Simulation summary

Formula	Symmetry	Case	Method	Remark	Highest optical phonon frequency at Γ [cm-1]	experimental value
Rb₄Br₃Cl	Im3̄m	-	PBEsol	without LO-TO splitting	99	-
Al₂NP	R3m	-1% axial strain in the [11̄00] direction	PBEsol	without LO-TO splitting	640	-
Si₂GeSn	P4̄m2	(001)-plane biaxial strain: +2%	LDA	without LO-TO splitting	367	-
Mg₂HfGeO₆	R3	-	SevenNet-0 (machine-learned potential)	without LO-TO splitting	668	-
Ga₄As₃F₃	C2	-	PET-MAD-S 1.6 (machine-learned potential)	without LO-TO splitting	465	-
titanium monosulphide (TiS)	P6̄m2	+1% axial strain in the [0001] direction	PET-OMAD-S (machine-learned potential)	without LO-TO splitting	387	-
Sr₅Hg₄Al	P4/mmm	-	SevenNet-l3i5 (machine-learned potential)	without LO-TO splitting	130	-
magnesium metasilicate (MgSiO₃)	C2/m	(100)-plane biaxial strain: -1.5%	LDA	without LO-TO splitting	1062	unstrained MgSiO3 (R-3): highest zone-centre phonon 802 cm⁻¹ (powder, 293 K, Raman spectroscopy)
SnPb₃S₄	Cmmm	4 GPa	PBEsol	without LO-TO splitting	259	-
zinc-blende mercury(II) selenide	F4̄3m	1 GPa	PET-MAD-S 1.6 (machine-learned potential)	without LO-TO splitting	118	HgSe (F-43m) at ambient pressure: highest zone-centre phonon 133 cm⁻¹ (90 K, Raman scattering)
Ni₄PtGe	P6̄m2	-	MACE-MPA-0 (machine-learned potential)	without LO-TO splitting	262	-
WMoRu₆	P6̄m2	-	PET-OMat-S (machine-learned potential)	without LO-TO splitting	215	-
MgHgSeTe	R3m	-4.5% axial strain in the [11̄00] direction	MACE-MPA-0 (machine-learned potential)	without LO-TO splitting	234	-
SiGeO₄	Cmmm	-	rigid-ion Morse (force field)	without LO-TO splitting	1003	-
Y₃AlO₆	R3	-	MACE-MPA-0 (machine-learned potential)	without LO-TO splitting	613	-
SnSO4	Pnma	at 9 GPa	rVV10	without LO-TO splitting	1155	-
zirconium(III) nitride (ZrN)	P6₃/mmc	-	PBE	without LO-TO splitting	621	-
GeSi₃	Pmn2₁	(010)-plane biaxial strain: -1.5%	SevenNet-l3i5 (machine-learned potential)	without LO-TO splitting	457	Si0.75Ge0.25 (diamond-type random alloy, Fd-3m): highest zone-centre phonon 502 cm⁻¹ (film, 300 K, Raman scattering)
SnPtS₂Se₂	P2/m	-	PBE+D3(BJ)	without LO-TO splitting	301	-
HfCoNi₂Si₄	Pm	-	MACE-MPA-0 (machine-learned potential)	without LO-TO splitting	410	-
MoSTe	-	sheet, +2% biaxial strain in its plane	PBEsol	without LO-TO splitting	407	-
t-hafnium dioxide	-	-	vdW-DF-cx	without LO-TO splitting	676	HfO2 (P21/c): highest zone-centre phonon 773 cm⁻¹ (Raman scattering)
PdAu₅Sn₂	Pmm2	-	PET-OMat-S (machine-learned potential)	without LO-TO splitting	126	-
lanthanum copper oxyselenide (LaCuOSe)	P4/nmm	-	PBE	without LO-TO splitting	422	-
RuS2	Pa-3	on the lattice of RuSe2	SevenNet-l3i5 (machine-learned potential)	without LO-TO splitting	297	-
K₂CuAs	Cmcm	-	PBE	without LO-TO splitting	264	-
AgAl₃	P4/mmm	(001)-plane biaxial strain: -1%	PBE	without LO-TO splitting	294	-
LaAgO₂	R3̄m	-	r2SCAN	without LO-TO splitting	576	-
NiWF₆	R3̄	-	PBE	doubtful; without LO-TO splitting	586	-
SnGePb12	R3m	-	PET-OMat-S (machine-learned potential)	without LO-TO splitting	151	-
Ga2InAsSb2	I-4m2	-	PET-MAD-S 1.6 (machine-learned potential)	without LO-TO splitting	185	-
B1 aluminium arsenide	-	-	PBEsol+D3	without LO-TO splitting	206	AlAs (zinc blende, F-43m): highest zone-centre phonon 363 cm⁻¹ (Raman)